Simulation summary

According to r²SCAN, Pd16BBi7 [P1] has a bulk modulus B of 107 GPa. At the r²SCAN level, TiSi5N8 [Pm, monoclinic] shows a V/N of 10.9 Å³/atom. At the r2SCAN+rVV10 level, the (301) surface of Ba5Ga2 [Ibam] shows a vacuum work function of 2.40 eV. At the r²SCAN level, a (01-11) slab of δ-Al3Ni2 [P-3m1, trigonal] (without spin polarization) shows a vacuum work function of 4.42 eV. According to TASK, schiavinatoite (NbBO4) has a calculated E_g^dir − E_g (TASK) of 0.02 eV. At the r²SCAN level, Tl2Si2O7 [C2/m, monoclinic] shows an E_form of -1.99 eV atom⁻¹. At the HSE06 level, ZnCd3O4 [R-3m, rhombohedral] shows a calculated bandgap energy of 1.18 eV. When ZnCd3O4 (alloy, Fm-3m) is measured, the optical gap is 2.8 eV. According to HSE06, wurtzite-derived Zn2SbN3 has a calculated bandgap energy of 1.51 eV. In the lab, Zn2SbN3 (alloy, P63mc) shows a band gap of 1.55 eV (film, 4.25 K, near-band-edge photoluminescence). At the r2SCAN+U level, Al2VO4 [Pmma] shows a V/N of 9.8 Å³/atom. At the r²SCAN level, SnRu4Ta2Ge [P-3m1, trigonal] shows an E_form of -0.14 eV atom⁻¹. According to r²SCAN, Cr8Se13 [C2/m] has a largest atom-resolved magnetic moment of 3.04 μ_B, a saturation magnetization of 0.60 T, an abs(P(E_F)) of 95 % and an E(lowest non-FM order) − E(FM) of 5 meV per magnetic atom. According to the study of a defect in DD-RSH-CAM (with r2SCAN's lattice and size correction), H at an interstitial site in Ba2B4Se13 [P2_1/c, monoclinic] has a DD-RSH-CAM donor ionization energy of 1.74 eV, a DD-RSH-CAM acceptor transition level of the defect relative to the valence band maximum of 1.09 eV, a DD-RSH-CAM depth of the defect's deepest level from the nearer band edge of 1.09 eV and a DD-RSH-CAM defect formation energy of the +1 hydrogen interstitial at the valence band edge (relative to gaseous H2) of 0.30 eV.